Calculated properties

* C₃H₉IPb (P2₁/m, no. 11): DFT-LDA (remark: doubtful) hole mass (harmonic mean over directions) 3.168 m_e
* Hf₂WCr₂Mo (C2/m, no. 12): DFT (PBEsol) volume 16.1 Å³/atom
* C40 titanium disilicide (P6₂22, no. 180), ε_biax = +1% in the (101̄0) plane: r2SCAN+D3(BJ) volume 13.9 Å³/atom; vs experiment: unstrained TiSi2 (Fddd): volume = 14.14 Å³/atom (diffraction)
* OsTlBr₆ (R3̄m, no. 166): r2SCAN meta-GGA volume 32.2 Å³/atom
* MnIrPt₆ (I4/mmm, no. 139): DFT-LDA theoretical band gap 0.00 eV
* TaTi₃V₆W₂ (R3̄m, no. 166), R3̄m atomic arrangement with 38% mixed pairs: DFT (PBEsol) theoretical band gap 0.00 eV
* LuTaSe4 (P2/c), at 0.5 GPa: HSE06 hybrid DFT theoretical smallest direct gap 1.232 eV
* BaCoS₂O₈ (R3̄, no. 148): WC largest spin moment on one atom 2.617 μB
* C₆H₃F₃ (C2/c, no. 15), P = 6 GPa: r2SCAN+D3(BJ) lattice constant a 7.336 Å, lattice constant b 10.40 Å, lattice constant c 5.944 Å, density 2.169 g/cm³, mean distance to the nearest neighbour 1.204 Å, shortest distance from H to its first shell of neighbours 1.072 Å; vs experiment: C6H3F3 (C2/c): a = 7.424, b = 11.59, c = 7.047 Å (single crystal, 233 K, single-crystal X-ray diffraction, on the paper's own axes)
* AuVS2 (R-3m): v2-sregTM theoretical band gap 0.00 eV
* SiSn (P63mc), +1% biaxial strain in the (0001) plane: GFN1-xTB (tight binding) (remark: without LO-TO splitting) top optical phonon 356 cm-1
* RhSn4 (P3121), -1% biaxial strain in the (11-20) plane: HSE06 hybrid DFT volume 22.8 Å³/atom